Simulation summary

Q: What does r²SCAN give for mawbyite (PbFe$_{2}$(AsO$_{4}$)$_{2}$(OH)$_{2}$)?
A: The largest atomic moment is 3.88 μB, the magnetisation is 0.00 T and the lead of parallel spins over the best other order is -60 meV per magnetic atom.

Q: What does r2SCAN+U give for LiFePO4 (Pnma)?
A: The largest atomic moment is 3.46 μB, the magnetisation is 0.00 T and the lead of parallel spins over the best other order is -12.7 meV per magnetic atom.
In the lab, it shows an ordered moment of 3.93 μB (olivine, single crystal, for Fe, 10 K, single-crystal neutron diffraction) and a saturation moment per atom of 0.6286 μB (orthorhombic olivine, single crystal, in a saturating field, 5 K, pulsed-field magnetization).